## SnB2TiO6 (R-3), +0.8% biaxial strain in the (11-20) plane
HISS results
computed lowest direct bandgap: 3.770 eV

## zircon-type ScAsO4 (I41/amd)
HSE06 results
computed lowest direct bandgap: 5.952 eV

## cubic aluminium phosphide, -0.5% (110) biaxial strain
r2SCANh results
computed lowest direct bandgap: 4.535 eV
strain energy per atom: 0.645 meV atom⁻¹
average of the two in-plane principal stresses (tension taken as positive): -0.976 GPa
measured: unstrained AlP (F-43m): smallest direct gap 3.6 eV (298 K)

## Sn2ZrHfS8 (I-4m2, No. 119)
HSE06 results
computed lowest direct bandgap: 2.097 eV
directionally averaged hole effective mass (harmonic mean): 0.645 m0

## silicon carbide (SiC) (P-6m2, No. 187), ε_[0001] = -3%, uniaxial
evGW0@r2SCAN results
computed lowest direct bandgap: 2.731 eV
measured: unstrained SiC (3C, F-43m): smallest direct gap 6.0 eV (298 K)

## ordered Mg0.25Zn0.75O (P-4m2, No. 115)
PBEsol0 results
computed lowest direct bandgap: 3.536 eV
measured: Mg0.25Zn0.75O (alloy, P63mc): band gap 3.83 eV (film, optical absorption)

## NbTaMg4N6 (Cm, No. 8), under an applied pressure of 5 GPa
DD-RSH-CAM results
computed lowest direct bandgap: 3.384 eV

## GaInCu2Te4 (I-42m, No. 121), biaxially strained by +1.5% in the (001) plane, cell otherwise fixed
HSE06 results
computed lowest direct bandgap: 0.710 eV
strain energy per atom: 4.337 meV atom⁻¹
average of the two in-plane principal stresses (tension taken as positive): 1.538 GPa
measured: GaInCu2Te4 (alloy, I-42d): band gap 1.27 eV (film, optical absorption)

## IrNaK2H6 (Fm-3m, No. 225), +0.8% (110) biaxial strain
DSH results
computed lowest direct bandgap: 5.894 eV

## In2Cd2Zn3S8 (F222, No. 22), -3.6% (001) biaxial strain
HSE06 results
computed lowest direct bandgap: 2.297 eV
strain energy per atom: 14.04 meV atom⁻¹
average of the two in-plane principal stresses (tension taken as positive): -2.783 GPa

## rhombohedral ZnIn2S4 (R3m), +1% biaxial strain in the (0001) plane
optB88-vdW+U results
computed lowest direct bandgap: 0.316 eV
measured: unstrained ZnIn2S4 (R3m): band gap 2.86 eV (single crystal, optical absorption at room temperature)

## ordered Mg0.4Zn0.6Se (R3m, No. 160)
r2SCAN results
computed lowest direct bandgap: 2.129 eV

## LaRa2SbO6 (R-3, No. 148)
DD-r2SCANH results
computed lowest direct bandgap: 6.815 eV

## orthorhombic perovskite BTO, shear strain of +2.25% between the [100] and [001] directions
WC results
computed lowest direct bandgap: 2.796 eV
measured: unstrained BaTiO3 (P4mm): smallest direct gap 3.05 eV (298 K, optical absorption)

## InMn2CuS4 (I-42m, No. 121), using the CuMn2InSe4 cell parameters
B3LYP results
computed lowest direct bandgap: 2.221 eV
largest local magnetic moment (spin contribution): 4.544 μ_B

## HgZn4Se3Te2 (Imm2)
r2SCAN+rVV10 results
computed lowest direct bandgap: 0.783 eV